DFT results

Q: What does DFT (LDA) give for Cr3 P1 Sn1 [P-421m, #113] (remark: doubtful: it includes the strain energy of another functional's geometry)?
A: The enthalpy of formation is 0.18 eV/atom.

Task: estimate the DFT-PBEsol result for Al1 Ga2 In3 Sb6 [Cm, #8] ((001) biaxial strain, ε = +1.5%).
Answer: strain energy 4.091 meV atom⁻¹ and average in-plane stress (tensile positive) 1.390 GPa

Task: estimate the MACE-MPA-0 (machine-learned potential) result for Al2 Lu1 O6 Sc1 [P21/c, #14].
Answer: bulk modulus K 146 GPa

Q: What does PET-OMat-S (machine-learned potential) give for ordered Hf0.5Zr0.5N [Pmmn, #59]?
A: The volume per atom is 11.9 Å3/atom.

Task: estimate the PET-MAD-S 1.6 (machine-learned potential) result for InGaAlP3 [P3m1].
Answer: bulk modulus K 74 GPa

Task: estimate the DFT-r2SCAN result for ordered Hf0.25Zr0.25Ti0.5O2 [C222, #21] ((100) biaxial strain, ε = -2%) (remark: doubtful).
Answer: direction-averaged hole mass mh (harmonic mean) 2.360 m₀

Task: estimate the PET-OMat-S (machine-learned potential) result for O8 Si1 W1 Y2 [I-4, #82] (uniaxially strained by +1% along [001]).
Answer: strain energy 0.641 meV atom⁻¹ and uniaxial stress (+ tensile, − compressive) 1.732 GPa

In the lab, LaNiSi (I41md) shows a = 4.178, c = 14.066 Å (powder XRD).
Q: What does DFT-r2SCAN give for LaNiSi [I41md]?
A: The cell parameter a is 4.188 angstrom, the lattice constant c is 13.95 angstrom, the D_calc is 6.126 g cm⁻³, the mean nearest-neighbour (NN) spacing is 2.597 angstrom, the shortest Si–neighbor distance in the first coordination shell is 2.364 angstrom and the largest Si–ligand distance in the first coordination shell is 2.376 angstrom.

Q: What does DFT-PBEsol give for Al4 Ni3 Pt1 [Cmmm, #65]?
A: The DOS within ~0.2 eV of EF is 0.370 states/eV per atom.

Task: estimate the DFT-PBEsol result for a 2D sheet of Se1 Sn1.
Answer: mean nearest-neighbour (NN) spacing 2.692 angstrom, distance between the outermost atomic planes 2.697 angstrom, cell parameter a 4.236 angstrom, b lattice parameter 4.238 angstrom and average distance from the Sn site to its 5 nearest neighbors 2.935 angstrom

Q: What does DFT-PBEsol give for Ag1 Hf2 [I4/mmm, #139] (at a pressure of 1.5 GPa)?
A: The volume per atom is 19.6 Å3/atom.

Q: What does DFT-PBEsol give for Heusler LiPd2Ge [Fm-3m, #225]?
A: The DOS within ~0.2 eV of EF is 0.444 states/eV per atom and the mean magnitude of the group velocity on the Fermi surface is 7.198 10⁵ m/s.

Q: What does PET-OMAD-S (machine-learned potential) give for ordered Al0.75In0.25P [P-43m, #215] (+1% strain along [001], no Poisson relaxation)?
A: The lowest zone-center optical phonon frequency (negative if imaginary) is 84.26 cm^-1.

Q: What does LAK give for Co1 Cu1 Fe2 [P2/m, #10] ((001) biaxial strain, ε = +1.2%)?
A: The DOS within ~0.2 eV of EF is 0.638 states/eV per atom, the mean magnitude of the group velocity on the Fermi surface is 3.854 10⁵ m/s, the spin polarisation near the Fermi level is -63.22 % and the maximum atom-resolved spin moment is 2.981 μ_B.

Q: What does rev-vdW-DF2 give for Ga1 O3 Sc1 [Cm, #8] (+1.8% shear deformation between [001] and [010])?
A: The electron effective mass m* is 0.41 m₀.

Task: estimate the DFT (LDA) result for In3Ga2P5 [R3m] (-4.5% biaxial strain in the (0001) plane, other dimensions held).
Answer: computed bandgap 0.82 eV